monoclinic Fe₃PtNi₈ (space group C2/m) by MACE-MPA-0 (machine-learned potential) → shear modulus (Hill average) 101.2 GPa, Young's modulus (Hill average) 262.7 GPa
monoclinic TiMoTe₄ (space group P2₁/m), -1.5% (001) biaxial strain by DFT (LDA) → volume 24.6 Å³/atom
monoclinic LaLuTaNbO₈ (space group P2), +2% (010) biaxial strain by PBE0@PBE → computed band gap 6.22 eV
Pb2ZrSnO6 (space group P4mm) by DFT-PBE → mean electron mass 0.40 m_e
galena (lead monosulfide) (space group Fm3̄m), initial structure: rock salt by DFT-PBE → bulk modulus 51 GPa; vs experimental value: bulk modulus 58.6 GPa (295 K, Voigt-Reuss-Hill average of measured elastic constants)
ZrSiO4 (space group P-3m1) by DFT-PBE → density 2.216 g/cm³, mean distance to the nearest neighbour 1.755 Å, lattice constant a 5.550 Å, lattice constant c 10.30 Å, mean distance from the Zr site to its 4 nearest neighbours 1.932 Å; vs experimental value: ZrSiO4 (zircon, I41/amd): density 4.69 g/cm³ (single crystal)
trigonal ZrTe₂ (zirconium(IV) telluride) (space group P3̄m1) by DFT-PBEsol → density of states within about 0.2 eV of the Fermi level 0.342 states/eV per atom, mean Fermi velocity 5.412 10⁵ m/s
CoNiSi2Bi2 (space group R3m) by DFT (LDA) → density of states within about 0.2 eV of the Fermi level 0.468 states/eV per atom
monoclinic TaNbO₅ (space group Cm), sheared by +6.75% between the [100] and [010] axes by PBE0@PBE → computed band gap 4.76 eV
rhombohedral ordered Al₀.₅In₁.₅O₃ (space group R3) by SevenNet-0 (machine-learned potential) → lowest optical phonon at the zone centre (negative if imaginary) 123.3 cm⁻¹
Sn4GeS3Te2 (space group Cm) by PET-MAD-S 1.6 (machine-learned potential) (remark: doubtful: it relaxed to a cell whose proportions differ from the given one's by over 8%) → shear modulus (Hill average) 17.30 GPa, Young's modulus (Hill average) 43.22 GPa, Poisson's ratio (Hill average) 0.249, longitudinal speed of sound in a polycrystal 3.101 km/s, transverse speed of sound in a polycrystal 1.792 km/s, elastic Debye temperature 195.7 K
monoclinic MgZn₂Te₃ (space group Cm), uniaxial strain ε = +2% along [100] by DFT (r2SCAN) → lattice constant a 16.69 Å, lattice constant b 4.376 Å, lattice constant c 10.44 Å, density 4.876 g/cm³, mean distance to the nearest neighbour 2.679 Å, shortest distance from Mg to its first shell of neighbours 2.751 Å
monoclinic TiNb₂TaC₄ (space group P2/m), under biaxial strain of +1.6% in the (010) plane, other dimensions fixed by DFT (r2SCAN) → mean distance to the nearest neighbour 2.234 Å, shortest distance from Ta to its first shell of neighbours 2.230 Å, longest distance from Ta to its first shell of neighbours 2.244 Å
HfSeTe, atomically thin sheet, both in-plane lattice constants changed by +1.5% by DFT (r2SCAN) → ionization energy 5.17 eV
monoclinic ordered Sn₀.₅Si₀.₅O₂ (space group P2₁), P = 7.5 GPa by DFT-PBEsol (remark: doubtful) → shortest distance from Si to its first shell of neighbours 1.656 Å
CoPO4 (space group Pnma) by PBE+U → volume 11.7 Å³/atom
zinc-blende boron monophosphide by PBE+D4 → computed band gap 1.20 eV; vs experimental value: band gap 2.0 eV (300 K)
tetragonal Ti₂CoCu (space group P4/mmm), uniaxial strain ε = +2% along [100] by PET-OMat-S (machine-learned potential) → volume 13.8 Å³/atom
Fe2PtNi (space group Cmmm) by PET-OMat-S (machine-learned potential) → shear modulus (Hill average) 95.84 GPa, Young's modulus (Hill average) 244.3 GPa, Poisson's ratio (Hill average) 0.275, longitudinal speed of sound in a polycrystal 5.085 km/s, transverse speed of sound in a polycrystal 2.834 km/s, elastic Debye temperature 402.5 K
CsCl-type RuZr by DFT-PBE → energy of formation -0.65 eV/atom; vs experimental value: formation enthalpy -150 kJ/mol (calorimetry)
orthorhombic ordered AlP₀.₅As₀.₅ (space group Ima2) by DFT (r2SCAN) → static permittivity 9.9
trigonal ZrSiC₂ (space group P3m1), P = 6 GPa by DFT-PBEsol (remark: doubtful: the gap is so narrow that the bands may be crossed or inverted) → computed smallest direct gap 0.250 eV
cubic cadmium monosulfide (space group F4̄3m), uniaxial [001] strain of +3%, laterally clamped by DFT (r2SCAN) → energy relative to the unstrained cell 4.392 meV/atom, uniaxial stress, positive in tension 2.131 GPa
tetragonal ordered Hf₀.₅Ti₀.₅O₂ (space group P4̄2₁m) by DFT-PBE (remark: doubtful) → mean electron mass 3.47 m_e
hexagonal ordered AlTe₀.₅Se₀.₅ (space group P6̄m2), sheared by +4.5% between the [112̄0] and [0001] axes by PBEsol+D3 (remark: doubtful: it includes the strain energy of another functional's geometry) → energy relative to the unstrained cell 1.689 meV/atom
TiW (space group Cmmm), +1% biaxial strain in the (010) plane by DFT (r2SCAN) → density of states within about 0.2 eV of the Fermi level 1.339 states/eV per atom, mean Fermi velocity 4.110 10⁵ m/s, energy relative to the unstrained cell 2.841 meV/atom, mean in-plane stress, positive in tension 2.716 GPa
tetragonal NiO (nickelous oxide) (space group P4₂/mmc), uniaxial strain ε = +1% along [100] by DFT-PBE (remark: without LO-TO splitting) → top optical phonon 644 cm-1; vs experimental value: unstrained NiO (R-3m): highest zone-centre phonon 398.6 cm⁻¹ (295 K, infrared reflectivity)
orthorhombic FeCoNi₂B₄ (space group Pmm2), Pmm2 ordering, 60% unlike pairs by MACE-MPA-0 (machine-learned potential) → volume 7.9 Å³/atom
rhombohedral InGaZnO₄ (indium gallium zinc oxide) (space group R3m) by HSEsol → computed band gap 2.68 eV; vs experimental value: InGaZnO4 (R-3m): band gap 3.27 eV (powder, optical gap)
hexagonal ordered CdS₀.₅Se₀.₅ (space group P6₃mc) by Stillinger-Weber (force field) → volume 26.2 Å³/atom
W₂MoS₄Se₂, atomically thin sheet, both in-plane lattice constants changed by +1% by DFT-PBEsol (remark: doubtful) → electron affinity 4.21 eV
orthorhombic YVO₃ (space group Imma) by DFT-PBEsol → density of states within about 0.2 eV of the Fermi level 0.533 states/eV per atom, spin polarisation near the Fermi level 98.47 %, largest spin moment on one atom 1.761 μB; vs experimental value: YVO3 (distorted perovskite, below 71 K, Pnma): ordered moment 1.6 μB (for V, neutron scattering)